Computed values

crystal & symmetry & case & measured & theory & remark & result \\
\hline
Li2HgSiTe4 & I-42m & - & - & PBE+D3 & - & ΔH$_{f}$ -0.45 eV atom⁻¹ \\
Rb$_{2}$TlSbCl$_{6}$ & Fm$\bar{3}$m & - & - & PBEsol & - & cell volume per atom 34.3 Å3/atom \\
HfZr$_{2}$TiN$_{4}$ & Imm2 & - & - & PBE & - & density of states N(E) averaged over approximately E$_{F}$ ± 0.2 eV 0.292 states/eV per atom \\
Cd$_{2}$SbBr & P3m1 & - & - & PET-OMat-S (machine-learned potential) & - & cell volume per atom 37.3 Å3/atom \\
PtInTl & F$\bar{4}$3m & - & - & PBEsol & - & density of states N(E) averaged over approximately E$_{F}$ ± 0.2 eV 0.452 states/eV per atom; avg. Fermi velocity v$_{F}$ 9.069 10⁵ m/s; shear modulus (VRH average) 22.81 GPa; VRH Young's modulus 62.85 GPa; c$_{11}$ 118.1 GPa; c$_{12}$ 69.30 GPa \\
GaAlO$_{3}$ & R3c & at 10 GPa & - & PBEsol & - & relative change in volume ΔV/V$_{0}$ -3.945 % \\
Zn$_{3}$Al$_{2}$SnO$_{8}$ & Cm & - & - & PBEsol & - & electron effective mass m* 0.27 m₀ \\
lead(II) oxide & - & 2D sheet & - & PBEsol & - & ionization energy 4.60 eV \\
GeSi5N8 & R-3m & - & - & r²SCAN+rVV10 & - & calculated band gap 2.87 eV \\
Heusler LiNi$_{2}$Sn & - & - & volume = 13.25 Å³/atom (diffraction) & PBEsol & - & cell volume per atom 13.0 Å3/atom \\
SnBi2Te4 & I-4m2 & - & SnBi2Te4 (trigonal, R-3m): density = 7.49 g/cm³ (calculated from lattice parameters) & PBEsol & - & theoretical density 7.302 g/cm3; avg. NN distance r$_{NN}$ 3.090 Å; unit-cell parameter a 6.214 Å; lattice parameter c 12.33 Å; Sn-site bond length averaged over the 6 nearest neighbours 3.096 Å \\
Heusler Co$_{2}$MnSb & - & - & - & PBEsol & - & cell volume per atom 13.0 Å3/atom \\
face-centered cubic cobalt & - & +1.5% uniaxial strain along [111] & unstrained Co (Fm-3m): volume = 11.13 Å³/atom (diffraction) & MACE-MPA-0 (machine-learned potential) & - & cell volume per atom 11.0 Å3/atom \\
HfSiC$_{2}$ & P3m1 & -1.5% biaxial strain in the (11-20) plane & - & optB88-vdW & - & calculated band gap 0.89 eV \\
NiTi$_{2}$ & Fm$\bar{3}$m & on the lattice of NiCu2 & - & SevenNet-l3i5 (machine-learned potential) & without LO-TO splitting & highest Γ-point phonon frequency 315 cm-1 \\
Zr$_{3}$Sn$_{3}$N$_{8}$ & R$\bar{3}$m & - & - & GLLB-SC & - & electron effective mass m* 0.32 m₀ \\
Ba$_{2}$OCl$_{2}$ & Ibam & - & - & vdW-DF-cx & - & ΔH$_{f}$ -2.98 eV atom⁻¹ \\
Mo$_{2}$S$_{3}$Se & - & 2D sheet, +1% biaxial strain in its plane & - & GLLB-SC & - & calculated band gap 2.23 eV \\
CsCl-type MgAu & - & - & volume = 17.31 Å³/atom (diffraction) & r2SCAN & - & cell volume per atom 17.4 Å3/atom \\
Sr$_{2}$InMnO$_{5}$F & Pmmm & - & - & MACE-MPA-0 (machine-learned potential) & not the ground state & bulk modulus 109 GPa \\
Al$_{3}$GaP$_{4}$ & P$\bar{4}$3m & +1.5% uniaxial strain along [001], other dimensions held & - & HSE06@PBE & - & calculated band gap 2.29 eV \\
TiVO$_{4}$ & P2$_{1}$/c & -1% biaxial strain in the (001) plane & - & PBEsol & - & cell volume per atom 9.9 Å3/atom \\
Sn & Fm-3m & - & - & PBEsol+D3(BJ) & doubtful: it includes the strain energy of another functional's geometry & energy relative to the diamond cubic phase -82.47 meV/atom \\
Zn$_{3}$WN$_{4}$ & Pmn2$_{1}$ & - & a = 6.56, b = 5.681, c = 5.324 Å (synchrotron powder XRD, on the paper's own axes) & PBEsol & - & unit-cell parameter a 6.496 Å; length of lattice vector b 5.620 Å; lattice parameter c 5.306 Å; theoretical density 7.475 g/cm3; avg. NN distance r$_{NN}$ 1.929 Å; shortest W nearest-neighbour distance 1.866 Å \\
K2TaNbO6 & P4/mmm & - & - & MS2 & doubtful: it includes the strain energy of another functional's geometry & relative total energy (Pm phase taken as zero) 2.01 meV/atom \\
Ta$_{2}$Si$_{4}$C$_{3}$Ge$_{3}$ & P3m1 & - & - & rev-vdW-DF2 & - & cell volume per atom 15.2 Å3/atom \\
Al$_{4}$C$_{2}$Ge & R3m & at 8 GPa & - & PBE & - & cell volume per atom 13.6 Å3/atom \\
sodium lanthanum titanate & Pmm2 & at 5 GPa & - & LDA & - & cell volume per atom 11.0 Å3/atom \\
In$_{4}$Se$_{3}$S & P3m1 & - & - & vdW-DF-C09 & - & harmonic mean of the directional hole effective masses 0.109 m₀ \\
K$_{2}$CuSb & Cmcm & - & - & PBE & without LO-TO splitting & highest Γ-point phonon frequency 233 cm-1 \\
Y$_{2}$SeTe$_{2}$ & P$\bar{6}$m2 & - & - & PBEsol & doubtful: it includes the strain energy of another functional's geometry & ΔH$_{f}$ -1.33 eV atom⁻¹ \\
NaSrTa2O6 & Cmmm & +2% biaxial strain in the (001) plane, other dimensions held & - & PBEsol & doubtful & calculated band gap 0.00 eV \\